First-principles data

* CdIn2S4 (Ama2): r2SCAN+D3(BJ) calculated energy band gap 1.4 eV; vs lab value: CdIn2S4 (thiospinel, Fd-3m): band gap = 2.3 eV (powder, UV-vis/NIR diffuse reflectance)
* Heusler Fe2MnSi, (110) slab, film thickness 5.8 Å: PBEsol (remark: doubtful) magnetization M 0.4 μB per atom
* MoS2Se2W (P3m1, #156): rev-vdW-DF2 calculated largest gap near E_F 0.797 eV, calculated occupied-unoccupied gap 0.797 eV; vs lab value: MoS2Se2W (alloy, P63/mmc): optical gap = 1.74 eV (nanostructure, UV-Vis absorbance)
* indium metal (Cmce, #64): PBE D(E) averaged from about 0.2 eV below to about 0.2 eV above E_F 0.243 states/eV per atom, Fermi velocity averaged over the Fermi surface 7.520 10⁵ m/s
* C4GeSi7 (P3m1, #156), neutral Si vacancy (V_Si) (site 3 of 7), supercell of 36 atoms: GFN1-xTB (tight binding) D(E) averaged from about 0.4 eV below to about 0.4 eV above E_F 0.096 states/eV per atom
* Al5P3Sb2 (I-4m2, #119), neutral P vacancy (V_P) (site 1 of 2), supercell of 30 atoms: PBEsol average outward displacement of the defect's nearest neighbors -0.273 Å, largest displacement of a host atom 0.441 Å
* β-trisilicon tetranitride: PBE cell volume per atom 11 Å³ per atom; vs lab value: volume = 10.39 Å³/atom (150 K, diffraction)
* NbO5Ta (P2/m, #10), W substituting for Nb (W_Nb), 1 of 4 replaced: PBEsol a-axis lattice constant 3.827 Å, lattice parameter b 7.705 Å, avg. dopant–NN distance (6 neighbors) 1.939 Å, relative change in volume per atom -0.495 %
* elpasolite Cs2F6NaSc (Fm-3m, #225): revPBE calculated energy band gap 6.8 eV
* C54 titanium digermanide: PBE ΔH_f -0.4 eV per atom
* rock-salt KCl (Fm-3m), (001) surface, 18.7 Å film: LDA E_vac − E_VBM 6.4 eV; vs lab value: KCl (Fm-3m): ionisation energy = 8.72 eV (photoelectric threshold)
* GeN4Si2 (Pm, #6), neutral Si vacancy (V_Si) (site 1 of 4), supercell of 28 atoms: PBE (remark: doubtful) total spin moment m_s of the cell 3.982 Bohr magnetons, largest local spin magnetic moment μ_spin 0.626 Bohr magnetons